Computed values

We ran PBE+D3(BJ) on Bi3Te2S [P-3m1] (-1.6% biaxial strain in the (0001) plane) and found that its lowest optical phonon at the zone centre (negative if imaginary) is 18.82 cm⁻¹.
We ran r²SCAN on In3AlN4 [Cmmm] and found that its lowest optical phonon at the zone centre (negative if imaginary) is 104.5 cm⁻¹.
We ran GGA-PBEsol on BaPbNiO3 [Imm2] (at 2.5 GPa) (remark: doubtful) and found that its density of states within about 0.2 eV of the Fermi level is 0.423 states/eV per atom.
In the lab, unstrained HfO2 (P21/c) shows a volume of 11.53 Å³/atom (diffraction). When m-hafnium oxide (+1% biaxial strain in the (001) plane) is calculated with GGA-PBE, the volume is 11.9 Å³ per atom.
We ran GGA-PBEsol on NaSbO2 (sodium antimonite) [P4mm] (+2% biaxial strain in the (110) plane, other dimensions held) (remark: doubtful) and found that its static dielectric constant is 21.0.
When Na2MgSn [P63/mmc] (+2% uniaxial strain along [0001], other dimensions held) is calculated with GGA-PBEsol, the energy relative to the unstrained cell is 1.047 meV/atom and the uniaxial stress, positive in tension is 0.709 GPa.
When ordered Hf0.5Ti0.5N [C2/m] (+1.6% biaxial strain in the (001) plane) is calculated with MACE-MPA-0 (machine-learned potential), the energy relative to the unstrained cell is 8.063 meV/atom and the mean in-plane stress, positive in tension is 7.353 GPa.
We ran GGA-PBEsol on ordered Ba0.5Sr0.5ZrO3 [Fm-3m] (on the lattice of BaCaZr2O6) and found that its calculated smallest direct gap is 3.259 eV.